When an Ag_Au center (site 3 of 3) in orthorhombic AlGa3Au4Sr2 (space group C222) (1 of 12 replaced) is calculated with HSE06, the substitution energy is 0.96 eV.

When a (100) slab of tetragonal GaPtBa (space group P4/nmm) (thickness t = 9.3 Å) is calculated with HSE06 (remark: doubtful: it includes the strain energy of another functional's geometry), the surface energy is 0.62 J/m2.

We ran PBEsol on cubic CuRuYLa (space group F-43m) and found that its volume is 20.8 Å³/atom.

We ran r²SCAN on monoclinic PbCu4GeS4Se2 (space group Cm) and found that its density is 5.486 g/cm³, its mean distance to the nearest neighbour is 2.310 Å, its lattice constant a is 6.683 Å, its lattice constant b is 11.70 Å, its lattice constant c is 6.681 Å and its β of the conventional cell is 108.0 °.

We ran r²SCAN on tetragonal Ga4Pd3IrY2 (space group P-4m2) and found that its lattice constant a is 4.183 Å and its lattice constant c is 10.37 Å.

When a two-dimensional (2D) nanosheet of rhombohedral CrSb3S8 (space group R-3m) (2-layer slab) is calculated with rev-vdW-DF2, the density of states within about 0.2 eV of the Fermi level is 0.299 states/eV per atom, the spin polarisation near the Fermi level is -4.70 % and the largest spin moment on one atom is 2.197 μB.

We ran PBEsol on Zr substituting for Pd in PdAl (space group P213) (1 in 16) (remark: doubtful) and found that its substitution energy is 2.40 eV.

We ran r²SCAN on a slab model of the (001) surface of AgIrMoW (thickness: approx. 10 Å, indexing: ordered cell, substitution: Ru for outermost Mo) and found that its density of states within about 0.2 eV of the Fermi level is 1.076 states/eV per atom.

When a (11-20) slab of hexagonal TaHfB4 (space group P6/mmm) (thickness t = 4.7 Å) is calculated with PBEsol, the theoretical band gap is 0.00 eV.

We ran HSE06 on Te substituting for Se (5-fold site) in BaBiSe3 (space group P-1) (1 in 18) and found that its substitution energy is 0.50 eV.

When rhombohedral ZnRu4V3 (space group R-3m) is calculated with r²SCAN, the lattice constant a is 4.217 Å, the lattice constant c is 20.67 Å, the density is 9.742 g/cm³, the mean distance to the nearest neighbour is 2.544 Å and the shortest distance between two atoms is 2.516 Å.

When a (100) slab of tetragonal SnCs2Cl4Br2 (space group I4/mmm) (thickness t = 11.3 Å) is calculated with N12, the theoretical smallest direct gap is 2.351 eV.

When a (010) slab of monoclinic Al2CoSi2 (space group C2/m) (thickness t = 5.5 Å) is calculated with LDA, the density of states within about 0.2 eV of the Fermi level is 0.427 states/eV per atom.

When a Rh_Zn center in tetragonal SnZnCu2S4 (space group I-4) (1 of 4 replaced) is calculated with HSE06, the theoretical widest gap near the Fermi level is 0.265 eV and the theoretical gap between filled and empty levels is 0.000 eV.

When S substituting for Si (site 2 of 2) in B3Si (space group Imma) (1 in 8) is calculated with B3PW91, the theoretical widest gap near the Fermi level is 1.656 eV and the theoretical gap between filled and empty levels is 1.656 eV. Experiment gives undoped B3Si (Imma) a band gap of 2.0 eV (diffuse reflectance).

When a (100) slab of orthorhombic CaBa2S3 (space group Immm) (thickness t = 8.6 Å) is calculated with sX-LDA, the electron affinity is 1.93 eV.

We ran optB88-vdW on a Pb_Bi center in trigonal Bi2Sn6Pd (space group P31m) (1 of 6 replaced) and found that its density of states within about 0.4 eV of the Fermi level is 0.440 states/eV per atom.

We ran r2SCAN+rVV10 on a (001) slab of tetragonal CdRb2F4 (space group I4/mmm) (thickness t = 13.8 Å) and found that its surface energy is 0.29 J/m2.

When Mo6C2AsP (space group Amm2) is calculated with HISS (remark: doubtful: the cell and its end members may not have kept one structure), the energy of mixing from Mo3CAs and Mo3CP in the Cmcm structure is 10.68 meV/atom.

We ran PBEsol on an O_N center (next to 3 Hf and 3 Sc) in rhombohedral Hf3Sc5N8 (space group R-3m) (1 of 16 replaced) and found that its density of states within about 0.4 eV of the Fermi level is 0.221 states/eV per atom.

When a (110) slab of cubic In2Ir (space group Fm-3m) (thickness t = 11.2 Å) is calculated with r²SCAN, the work function is 4.38 eV.

We ran rVV10 on a Br_S center in monoclinic TaHfS2Se2 (space group C2/m) (1 of 12 replaced) and found that its density of states within about 0.4 eV of the Fermi level is 0.335 states/eV per atom.

We ran r2SCAN+rVV10 on a V_Al× center (site 3 of 4) in monoclinic AlScN2 (space group Pm) (32-site supercell, all Δμ = 0 relative to the elemental phases) (remark: doubtful: it includes the strain energy of another functional's geometry) and found that its defect formation energy is 8.84 eV.

We ran PBEsol on an In_Si center (site 2 of 3) in orthorhombic Ir3TiLa2Si4 (space group C222) (1 of 12 replaced) and found that its density of states within about 0.4 eV of the Fermi level is 0.653 states/eV per atom.